When hexagonal close-packed aluminum is calculated with r2SCAN meta-GGA, the volume is 16.0 Å³/atom. When Al (Fm-3m) is measured, the volume is 16.41 Å³/atom (diffraction). We ran DFT (PBEsol) on β-AlGaO₃ and found that its mean distance from Ga to its 4 nearest neighbours is 1.966 Å and its mean distance from Al to its 4 nearest neighbours is 1.776 Å. When a neutral Ga antisite on the Te site (Ga(Te)) in a sheet of GaTe (gallium telluride) (cell size N_atoms = 36) is calculated with DFT (PBEsol), the height between the outermost atoms is 5.037 Å, the mean outward shift of the defect site's first shell of neighbours is 0.057 Å and the largest shift of a host atom is 0.087 Å. When a neutral Ni antisite on the Pt site (Ni(Pt)) in IrPtNi₂Si₄ (Pm) (32-atom host supercell, chemical potentials taken from the elemental phases) is calculated with r2SCAN meta-GGA (remark: doubtful: it includes the strain energy of another functional's geometry), the defect formation energy is 0.48 eV. We ran r2SCAN meta-GGA on a C substitutional on N (C(N)) (next to 4 Hf and 2 Zr) in HfZrN₂ (Pmma) (site fraction 1/16) (remark: doubtful: it includes the strain energy of another functional's geometry) and found that its substitution energy is 1.90 eV. When Tl₄SeS₃ (Fmm2) is calculated with HSE06 hybrid DFT, the calculated band gap is 1.13 eV. We ran DFT (PBE) on FeTaO₄ (iron(III) tantalate) (C2/m) and found that its largest spin moment on one atom is 4.012 μB. As measured, FeTaO4 (P42/mnm) has an ordered moment of 2.96 μB (for Fe, 77 K). When a neutral C antisite on the Si site (C(Si)) in C₄Si (R3̄m) (cell size N_atoms = 70) is calculated with DFT (PBE), the calculated widest gap near the Fermi level is 1.239 eV and the calculated gap between filled and empty levels is 1.239 eV. When Ge₃C (P3m1) is calculated with PET-OMat-S (machine-learned potential), the bulk modulus is 82 GPa. We ran PBE0 on MgCdZn₂SeS₃ (Cm) and found that its calculated band gap is 3.55 eV. We ran DFT (PBE) on Ti₂AlN MAX phase and found that its density of states within about 0.4 eV of the Fermi level is 0.456 states/eV per atom. We ran HSE06 hybrid DFT on a two-dimensional (2D) nanosheet of BN (boron nitride) (Fmm2) (N = 4 layers) and found that its ionization energy is 6.50 eV.